First-principles data

crystal, space group, case, experimental value, functional, remark, result
C8H18N2O4, C2/m, under 1 GPa, "C8H18N2O4 (C2/m) at ambient pressure: volume = 8.38 Å³/atom (298 K, diffraction)", vdW-DF, -, cell volume per atom 8 A^3/atom
Tl3AsSe3, R3m, +2.25% [1-100] uniaxial strain, unstrained Tl3AsSe3 (R3m): volume = 28.50 Å³/atom (diffraction), DFT-PBEsol, -, cell volume per atom 28 A^3/atom
AuIn, P2_1/m, -, -, DFT-r2SCAN, -, mean first-shell distance ⟨R⟩ for the In site 2.938 Å
ZrV3O6, R-3, -, -, DFT-HSE06, "doubtful: the run may have ended in a false, metastable or unconverged electronic or spin state", calculated minimum direct band gap 2.361 eV
AgYS2O8, C2/m, -, -, mTASK, -, median energy of optical transitions 14.56 eV
LaSnO2Br, I4mm, -, -, DFT-r2SCAN, -, cell volume per atom 21 A^3/atom
Mn2FeAl, Fm-3m, -, -, DFT-PBEsol, not the ground state, cell volume per atom 12 A^3/atom
Mn2PdNiSb2, R3m, -, -, DFT-r2SCAN, doubtful: it includes the strain energy of another functional's geometry, formation energy from the elements -0.4 eV/atom